DFT results

Crystal  Symmetry  System  experiment  Theory  Remark  Result
ordered PbSn₀.₅Si₀.₅Cl₆  C2  -  -  optB86b-vdW  doubtful: it includes the strain energy of another functional's geometry  alloy formation enthalpy from the P312 parent compounds PbSiCl₆ and PbSnCl₆ -0.096 meV atom⁻¹
beta-Sn₃N₄  -  (0001) surface plane, 6.9 Å thick  Sn3N4 (Fd-3m): ionisation energy = 5.9 eV (film)  r2SCAN  -  ionization potential (IP) 6.1 eV
ordered Hg₀.₅Zn₀.₅S₀.₅Se₀.₅  P3m1  (112̄0) surface plane, 8.0 Å thick  -  PBE  -  theoretical minimum direct band gap 1.365 eV
TiAl  P6̄m2  (112̄0) surface plane, 7.1 Å thick  -  PBEsol  -  density of states N(E) averaged over approximately E_F ± 0.2 eV 0.915 states/eV per atom
Cs₂PtCl₅F  I4mm  -  -  r2SCAN  -  electron band mass 1.07 m₀
Bi₃SbTe₆  Cm  -  -  r²SCAN+D3(BJ)-ATM  -  theoretical minimum direct band gap 0.368 eV
AlSb  Cmcm  (100) surface plane, 5.5 Å thick  -  PBE+D4+SOC  doubtful  density of states N(E) averaged over approximately E_F ± 0.2 eV 0.469 states/eV per atom
Fe2NiO3  I4/mmm  -  -  PBE  -  cell parameter a 2.978 Å; c 13.02 Å; crystallographic density D_x 6.279 g cm⁻³; mean nearest-neighbour distance 2.077 Å; smallest interatomic separation 2.041 Å
D023 HfAl₃  I4/mmm  Sc substitutional on Hf, substitution level 1/10  -  MACE-MPA-0 (machine-learned potential)  -  substitution energy E_sub -0.2 eV
ordered In₀.₅Ga₀.₅N  P3m1  -  In0.5Ga0.5N (alloy, wurtzite, P63mc): band gap = 1.75 eV (film, 295 K, optical absorption)  PBEsol  -  theoretical E_gap 0.3 eV
TiVO₄  P4̄2₁m  -  -  PBEsol  -  density of states N(E) averaged over approximately E_F ± 0.4 eV 0.404 states/eV per atom; spin polarization near the Fermi level 79.18 %; max. atomic spin moment m_s 0.925 Bohr magnetons
B1 ZnO  -  (001) surface plane, 6.4 Å thick  bulk ZnO (adamantine, P63mc): band gap = 3.3 eV (300 K)  PBEsol  -  theoretical E_gap 0.7 eV
Ta₂PbSiGe₄  P4̄2m  -  -  PET-OMat-S (machine-learned potential)  doubtful: the cell and its end members may not have kept one structure  alloy formation enthalpy from the P4̄3m parent compounds Pb₃SiGe₄ and Ta₃SiGe₄ -14.21 meV atom⁻¹
CsRbSnBr₄Cl₂  I4̄m2  -  -  LDA  -  ΔH_f -1.6 eV/atom
ScSbSe₂Te  R3m  -  -  PBE+D3(BJ)  -  density of states N(E) averaged over approximately E_F ± 0.4 eV 0.193 states/eV per atom
Nb2WMo2  R-3m  (0001) surface, 4.6 Å film  -  PBE  -  work function 3.7 eV